Calculated properties

Crystal	Symmetry	System	experiment	Theory	Remark	Result
CuAu-type InGaP2	-	-	InGaP2 (alloy, F-43m): highest zone-centre phonon = 372 cm⁻¹ (infrared transmission)	PBEsol	without LO-TO splitting	highest optical phonon frequency at Γ 337 cm-1
Cs2CrClBr5	I4mm, No. 107	↑↓↑↓ spin stacking of (001) planes	-	HSE06	-	magnetic moment per atom 0.0 μ_B/atom
SnO2	C2/m	-	SnO2 (P42/mnm): volume = 11.92 Å³/atom (diffraction)	PBEsol	-	cell volume per atom 13 Å³ per atom
MgLa2CrO6	R-3, No. 148	(0001) plane strained biaxially by +1.6%, remaining dimensions unchanged	-	PBEsol	-	optical reflectivity at a wavelength of 589 nm 18.98 %; refractive index n (λ = 589 nm) 2.530; extinction coefficient at 589 nm 0.173; refractive index n (λ = 193 nm) 2.156; extinction coefficient at 193 nm 1.076
Ti3Co2Cu2Al	Pmm2, No. 25	-	-	EAM (force field)	-	cell volume per atom 14 Å³ per atom
VNi7	Fm-3m, No. 225	(001) plane strained biaxially by +3%, remaining dimensions unchanged	-	r²SCAN	doubtful	calculated band gap 0.0 eV
La2Ni4ZnGa3	P-4m2	+2.4% uniaxial strain along [110]	-	TPSS	-	D(E) averaged from about 0.2 eV below to about 0.2 eV above EF 0.779 states/eV per atom
Mg2AgF5	Cmcm, No. 63	under biaxial strain of -2% in the (001) plane	-	SevenNet-l3i5 (machine-learned potential)	-	cell volume per atom 13 Å³ per atom
C2H8FN4O4P	Cc, No. 9	P = 3 GPa	C2H8FN4O4P (Cc) at ambient pressure: volume = 9.40 Å³/atom (120 K, diffraction)	r2SCAN+D3(BJ)-ATM	-	cell volume per atom 8 Å³ per atom
Cd2LuPt	Cmcm, No. 63	-	-	r2SCAN+SOC	-	formation enthalpy -0.6 eV atom⁻¹
V5Sb4	I4/m, No. 87	-	-	MACE-MPA-0 (machine-learned potential)	-	cell volume per atom 19 Å³ per atom
Ca3HfTiO7	I4mm, No. 107	P = 4 GPa	-	PBEsol	-	cell volume per atom 13 Å³ per atom
FrKNaBi	P-3m1, No. 164	at the lattice parameters of FrKNaSb	-	r²SCAN	-	C33 14.06 GPa; C44 8.05 GPa; Poisson's ratio from the Hill-averaged bulk and shear moduli 0.247; polycrystalline longitudinal sound velocity 2.246 km/s; aggregate shear-wave velocity VS 1.302 km/s; θD from the mean sound velocity 122.2 K
Nb2Co3NiSi4	P-4m2, No. 115	-	-	LDA	-	θD from the mean sound velocity 562.3 K
K2H4CoS2O10	P-1, No. 2	-	-	HSE06	-	largest local magnetic moment (spin contribution) 2.748 μ_B; median optical transition energy 16.97 eV
In4GaPSb4	Imm2, No. 44	-	-	r²SCAN	-	cell volume per atom 32 Å³ per atom
CrIr3	Cmcm, No. 63	-	-	HISS	-	calculated band gap 0.0 eV
TbNiC2	Amm2, No. 38	-	-	PBEsol+SOC	-	D(E) averaged from about 0.2 eV below to about 0.2 eV above EF 2.103 states/eV per atom; largest local magnetic moment (spin contribution) 5.685 μ_B; largest single-atom μ_orb (magnitude) 1.638 μ_B
SrHfPb2O6	P4mm, No. 99	-	-	PBEsol	doubtful	hole conductivity effective mass (directional harmonic mean) 1.873 mₑ
Hf2TiO5	Cmc21, No. 36	P = 8 GPa	-	PBEsol	doubtful	cell volume per atom 12 Å³ per atom
ZrTaW	Imma, No. 74	-	-	LAK	doubtful: it includes the strain energy of another functional's geometry	formation enthalpy 0.0 eV atom⁻¹
CsBrF2	P63/mmc, No. 194	at the lattice parameters of CsIF2	-	PBEsol	-	C11 14.98 GPa; C12 7.63 GPa; C13 7.93 GPa; C33 16.51 GPa; C44 0.05 GPa
RhRu6	R-3m, No. 166	-	-	PBEsol	-	C33 680.4 GPa; C44 180.9 GPa; Poisson's ratio from the Hill-averaged bulk and shear moduli 0.246; polycrystalline longitudinal sound velocity 6.963 km/s; aggregate shear-wave velocity VS 4.041 km/s; θD from the mean sound velocity 562.2 K
Pd5Cu3	C2/m, No. 12	-	-	rev-vdW-DF2	-	D(E) averaged from about 0.4 eV below to about 0.4 eV above EF 1.250 states/eV per atom